Computed values

- Si3GeO8 (#5), neutral point defect V_Si (site 2 of 2), 24 atoms per supercell: DFT (PBE) total spin magnetic moment of the cell 3.999 μB, largest on-site spin moment 0.753 μB
- CaF2 (Pnma), (001) surface, 3.5 Å film: DFT (PBE) electron affinity 1.53 eV
- Zn3CdS3Se (#156), neutral point defect Se_S (next to 3 Cd and 1 Zn), 32-atom supercell, +3% in-plane biaxial strain, (0001)-oriented in the ordered crystal's frame: HSE06@PBE calculated largest spacing between adjacent energy levels near the Fermi level 2.333 eV, calculated electronic gap between occupied and empty levels 2.333 eV
- sodium scandium mercury arsenide (NaSc3HgAs4) (#215): PET-OMat-S (machine-learned potential) V/N 27.7 Å³/atom
- ScSbSTe2 (#8), sheet, 1-layer slab: PBE+D3(BJ) reciprocal of the direction-averaged inverse hole effective mass 0.479 m0
- In3SbP2 (#119): PET-OMat-S (machine-learned potential) bulk elastic modulus 48 GPa
- KLaAl8 intermetallic (#12), (010) surface, slab thickness = 8.9 Å: DFT (PBE) E_vac − EF 3.66 eV
- Nb4As3P(010) slab (#8), slab thickness = 6.8 Å: r2SCAN meta-GGA (remark: doubtful) E_vac − EF 4.00 eV
- AgCuIn6 intermetallic (#12), (110) surface, slab thickness = 3.9 Å: DFT (PBEsol) E_vac − EF 4.21 eV
- Pt2LaGeSi(100) slab (#129), slab thickness = 8.7 Å: PW91 E_vac − EF 4.06 eV
- hunchunite (PbAu2), neutral point defect V_Au, Pb-rich limit, 24-atom supercell: PET-OMat-S (machine-learned potential) formation energy 0.42 eV
- cubic SrSnO3 (Pm-3m): HSE06@PBE calculated VBM–CBM gap 2.67 eV; vs lab value: SrSnO3 (Pnma): band gap 4.0 eV (approximate value)
- In2GaAlO6 (P-6m2), Cd substituting for In, 1 in 6: DFT (PBE) (remark: doubtful: it includes the strain energy of another functional's geometry) substitution energy E_sub 2.86 eV
- matlockite-type PbFBr: PET-MAD-S 1.6 (machine-learned potential) (remark: doubtful: it includes the strain energy of another functional's geometry) formation energy -1.94 eV/atom
- Tl3SbS3 (R3m): HSE06@PBE calculated largest spacing between adjacent energy levels near the Fermi level 2.060 eV, calculated electronic gap between occupied and empty levels 2.060 eV; vs lab value: band gap 1.78 eV (optical spectroscopy)
- Li6O2ClBr (#123), neutral point defect Cl_Br, 40 atoms per supercell: r2SCAN meta-GGA average outward displacement of the defect's nearest neighbors -0.026 Å, maximum host-atom displacement 0.035 Å